ReTa3S6Se2 in Imm2, No. 44 was studied in LDA, where its density of states N(E) averaged over approximately EF ± 0.4 eV equals 0.381 states/eV per atom. WSSe in P-6m2, No. 187 was studied in r2SCAN+D3(BJ), where its hole eff. mass (directional harmonic avg.) equals 0.711 m_0. Ga2O6BrCl in R3m, No. 160 was studied in HSE, where its calculated direct band gap equals 4.470 eV, its polycrystalline shear modulus in the Voigt-Reuss-Hill approximation equals 7.06 GPa, its Young's modulus E in the Hill approximation equals 17.60 GPa, its C11 equals 33.06 GPa, its C12 equals 14.08 GPa and its C13 equals 5.51 GPa. Within PET-OMat-S (machine-learned potential), Fe3Co5Pd2 in P3m1 is found to have a cell volume per atom of 12.1 Å³/atom. Within MS0, intermetallic Ag5Al6 in Immm, No. 71 is found to have a density of states N(E) averaged over approximately EF ± 0.4 eV of 0.310 states/eV per atom. Ge4H11NO2Te in Pmn21, No. 31 was studied in r2SCAN+D3(BJ), where its cell volume per atom equals 15.0 Å³/atom. intermetallic Co5Mo3 in P4/mmm, No. 123 was studied in EAM (force field) (remark: not the ground state; doubtful: it relaxed to a cell whose proportions differ from the given one's by over 8%), where its min. optical phonon freq. at Γ (imag. as negative) equals 87.15 cm-1. Within GGA-PBEsol, intermetallic Tl3AlSn4 in Cmmm, No. 65 is found to have a cell volume per atom of 26.3 Å³/atom. double perovskite MoZnBa2O6 was studied in HSEsol, where its cell volume per atom equals 12.9 Å³/atom. Within HSE06+BSE, FeK2FCl4 in P4/mmm, No. 123 (remark: not the ground state) is found to have an EB of the lowest-lying direct exciton of 2.080 eV and an excitation energy of the lowest-lying bright excitonic state of 1.741 eV. Within PET-OMat-S (machine-learned potential), Al3Ga5N5As3 in Pm, No. 6 is found to have a polycrystalline shear modulus in the Voigt-Reuss-Hill approximation of 38.96 GPa, a Young's modulus E in the Hill approximation of 100.7 GPa, a Hill-averaged Poisson ratio of 0.292, a longitudinal sound velocity vl (polycrystalline) of 5.278 km/s, an isotropic aggregate VS of 2.861 km/s and a Debye temperature from elastic constants of 378.8 K. As measured, unstrained CsPbBr3 (Pm-3m) has a volume of 40.45 Å³/atom (diffraction). Within GGA-PBEsol, cubic CsPbBr3 in Pm-3m (-0.5% uniaxial strain along [110]) is found to have a cell volume per atom of 40.6 Å³/atom. Within r2SCAN+D3(BJ), Ga4Al2P3As3 in Pm (+1.2% uniaxial strain along [100]) is found to have a hole eff. mass (directional harmonic avg.) of 0.216 m_0. intermetallic MnRh2In in P4/mmm, No. 123 (+2% (001) biaxial strain) was studied in GGA-PBEsol, where its min. optical phonon freq. at Γ (imag. as negative) equals 127.0 cm-1. Within r2SCAN+SOC, IrIn2 in Fddd (-2.25% uniaxial strain along [100]) is found to have a density of states N(E) averaged over approximately EF ± 0.4 eV of 0.514 states/eV per atom. Within PET-OMat-S (machine-learned potential), intermetallic CaPdAgSn2 in I-4m2, No. 119 is found to have a min. optical phonon freq. at Γ (imag. as negative) of 18.11 cm-1.